[PET-OMAD-S (machine-learned potential)] HfPtSi (No. 62): volume = 15.8 Å³/atom; vs experiment: volume = 15.91 Å³/atom (diffraction)
[DFT (PBE)] Al2S3 (aluminum sulfide) (No. 12): volume = 19.2 Å³/atom
[PET-OMat-S (machine-learned potential)] BaMoS3 (No. 194): volume = 23.3 Å³/atom
[PBE+D3] In5P4As (No. 160), under biaxial strain of +3% in the (0001) plane: volume = 27.9 Å³/atom